crystal	symmetry	system	method	remark	result	measured
Cs2SeSO5	P1	-	HSE06	-	volume 25.1 Å³/atom	-
Cs3 K3 S2 Se3 Te1	R3, #146	-	HSE06	-	formation energy -1.03 eV/atom	-
As1 S1 Se2 Zn1	P-1, #2	-	rVV10	-	volume 23.6 Å³/atom	-
H6 Lu1 Rb1 Ru1	F-43m, #216	-	r2SCAN	-	volume 11.2 Å³/atom	-
Cs1 Li1 O2 Zn1	P3m1, #156	-	MACE-MPA-0 (machine-learned potential)	-	formation energy -1.46 eV/atom	-
In2Ga2S3Se	Cm	+3% biaxial strain in the (100) plane	rVV10	-	volume 26.7 Å³/atom	-
F6 Mo1 Na1 Tl2	Fm-3m, #225	(111) biaxial strain, ε<sub>∥</sub> = +2%, ε<sub>⊥</sub> = 0	PBEsol	-	calculated band gap 0.67 eV	-
In1 Mg2 Sn1 Sr1	I4mm, #107	strained +1.8% in shear between [110] and [001]	HSE06	-	density of states within about 0.2 eV of the Fermi level 0.219 states/eV per atom; energy relative to the unstrained cell 0.977 meV/atom; shear stress 0.615 GPa	-
Co1 Fe2	P-3m1, #164	-	PBEsol+SOC	-	density of states within about 0.2 eV of the Fermi level 0.477 states/eV per atom; largest spin moment on one atom 2.637 μB; largest orbital moment on one atom, in size 0.073 μB	-
LiMgPdSn-type MnCoNiAl	-	-	r2SCAN	-	volume 11.8 Å³/atom	-
Al2 Ga1 N3	Imm2, #44	ε<sub>biax</sub> = +2% in the (001) plane	HSE06	-	calculated smallest direct gap 4.433 eV	Al2 Ga1 N3 (alloy, P63mc): band gap 4.87 eV (film, optical transmittance and reflectance)
Mg1 Zn5	P-62m, #189	-	PBEsol	-	Drude plasma energy (mean over directions) 7.529 eV; Drude plasma energy (in the basal plane) 7.582 eV; Drude plasma energy (along c) 7.424 eV; resistivity times mean free path, ρλ (mean over directions) 9.931 10⁻¹⁶ Ω m²; resistivity times mean free path, ρλ (in the basal plane) 9.862 10⁻¹⁶ Ω m²; resistivity times mean free path, ρλ (along c) 10.07 10⁻¹⁶ Ω m²	-
MoPt2-type VNi<sub>2</sub>	-	-	vdW-DF3-opt1	-	calculated band gap 0.00 eV	-
Mg1 Rh2 Y2	Immm, #71	-	optPBE-vdW	-	volume 21.1 Å³/atom	-
C2 Sr1	C2/m, #12	-	r2SCAN	-	static dielectric constant 8.5	-
Cr1 Nb2 Ru1	Fm-3m, #225	-	PET-OMAD-S (machine-learned potential)	without LO-TO splitting	highest zone-center phonon frequency 246 cm-1	-